Calculated properties

ordered Hf0.5Ti0.5PdNiAl in Pmn2_1, 2 + 2 superlattice by r²SCAN -> electronic DOS in a window of about ±0.4 eV centered on the Fermi energy 0.638 states/eV per atom
GaCrVC in P-3m1 by PET-OMat-S (machine-learned potential) -> ΔE_f -0.4 eV per atom
MoNbAs2 in Imm2, 1 + 1 superlattice by PET-MAD-S 1.6 (machine-learned potential) -> K_0 162 GPa
HfPtCo2Ni2 in Imm2, 1 + 1 superlattice by SevenNet-0 (machine-learned potential) -> ΔE_f -0.5 eV per atom
PdPtFe2Si2 in P4mm by PET-OMat-S (machine-learned potential) -> K_0 183 GPa
AgCuRu2Mg4 in P4/mmm, 3 + 3 superlattice by HSE06 -> mean atomic volume 16 Å^3/atom
PtIrCaGe2 in P4/nmm by HSE06 -> computed energy band gap 0.0 eV
Au3Pd3Mg2 in Pmm2, 1 + 1 superlattice by PET-OMat-S (machine-learned potential) -> ΔE_f -0.5 eV per atom
MoCrP2 in P-3m1, 3 + 3 superlattice by HSEsol -> computed energy band gap 0.0 eV
BiSbO4 in I4_1/a by HSE06 -> mean atomic volume 14 Å^3/atom [lab value: BiSbO4 (C2/c): volume 12.86 Å³/atom (293 K, diffraction)]
ScCsO2 in R-3m by SevenNet-0 (machine-learned potential) -> elastic stiffness coefficient c44 34.24 GPa, ω_max(Γ) of the simulation cell 504.6 cm-1, isotropic Poisson ratio (VRH) 0.277, polycrystalline P-wave velocity 5.673 km/s, transverse sound velocity v_t of the polycrystalline aggregate 3.149 km/s, Θ_D (elastic) 409.6 K
PTeS2 in P1 by B3LYP -> computed energy band gap 2.3 eV